Computed values

As measured, Pd3Fe (Pm-3m) has a saturation moment per atom of 1.09 μB (experimental moment per formula unit). HSE06 predicts that L12 Pd3Fe (in the ferromagnetic phase) has a net magnetic moment of 1.16 μB/atom.
PET-OMat-S (machine-learned potential) gives Ti3Co4Cu in R-3m a shear modulus (Hill average) of 44.15 GPa, a Young's modulus (Hill average) of 121.9 GPa, an elastic constant C11 of 265.5 GPa, an elastic constant C12 of 135.6 GPa, an elastic constant C13 of 112.5 GPa and an elastic constant C33 of 278.0 GPa.
PET-OMat-S (machine-learned potential) gives Al5ScB2N8 in P3m1 (remark: without LO-TO splitting) a highest zone-center phonon frequency of 1130 cm-1.
PBEsol gives SnMg2Te3 in P-3m1 a formation energy of -0.63 eV/atom.
Experiment gives C4N5S3 (P-1) a volume of 14.26 Å³/atom (293 K, diffraction). rVV10 predicts that C4N5S3 in P-1 has a volume of 13.6 Å³/atom.
r²SCAN gives SrO in Pm-3m a hole mass (harmonic mean over directions) of 0.762 m_e.
r²SCAN gives AlNiPdHf in P-6m2 a reflectance at 589 nm of 38.22 %, a refractive index at 589 nm of 3.036, an extinction coefficient at 589 nm of 1.835, a refractive index at 193 nm of 1.521 and an extinction coefficient at 193 nm of 2.008.
r2SCAN+D3(BJ) gives B2Cl3I3 in P-6 (at 1 GPa) a calculated band gap of 2.80 eV.
PBEsol gives Gd2CoAl4Ge2 in I4/mmm a volume of 18.2 Å³/atom.
HSE06 gives Al2GaYN4 in C2/m a volume of 10.1 Å³/atom.
HSE06 predicts that MoMgN2 in P63/mmc (+1.5% shear deformation between [11-20] and [0001]) has a calculated band gap of 1.23 eV.
r2SCAN+D3(BJ) predicts that Sc4S4TeSe in C2/m has a formation energy of -1.99 eV/atom.
HSE06 predicts that ZrAg3KSe2S2 in Cmm2 (biaxially strained by +2% in the (001) plane) has a mean electron effective mass of 0.33 m_e.
HLE17 predicts that CaMgPH in R-3m (+2% biaxial strain in the (0001) plane) has a hole mass (harmonic mean over directions) of 0.678 m_e.
HSE06 predicts that Cs2LiCoC6N6 in Fm-3m (remark: doubtful) has a mean electron effective mass of 4.35 m_e.
DD-RSH-CAM+SOC predicts that Bi2Sr3Se4Te2 in R-3m (using the Sr3Bi2S4Te2 cell parameters) has a calculated band gap of 0.33 eV.
PBEsol gives Ru2Si3Ge in Pn-3m a formation energy of -0.21 eV/atom.
OFR2 predicts that Zn4Pd4La3 in Immm has a volume of 20.0 Å³/atom.
HISS predicts that Ni3Si in Fm-3m has a density of states within about 0.2 eV of the Fermi level of 0.390 states/eV per atom and a mean Fermi velocity of 7.894 10⁵ m/s.
HSE06+D3 predicts that Sb2STe2 in P2/m (+2% uniaxial strain along [010], other dimensions held) has an onset of strong absorption (10 per μm) of 1.206 eV, a reflectance at 589 nm of 56.20 %, a refractive index at 589 nm of 5.214, an extinction coefficient at 589 nm of 3.001, a refractive index at 193 nm of 1.090 and an extinction coefficient at 193 nm of 1.734.
r²SCAN gives NbAl2BaO6 in I-42m a density of states within about 0.2 eV of the Fermi level of 0.456 states/eV per atom.
PBEsol predicts that V2Zr2C3N in R-3m (remark: without LO-TO splitting) has a highest zone-center phonon frequency of 671 cm-1.
HSE06 predicts that CdAg2SiS3Te in Pm has a density of 4.872 g/cm³, a mean distance to the nearest neighbour of 2.335 Å, a lattice constant a of 6.837 Å, a lattice constant b of 8.456 Å, a lattice constant c of 7.090 Å and a β of the conventional cell of 105.3 °.
HSE06 gives Cd6S5Te in R3 (at 3 GPa) a change in volume of -4.821 %.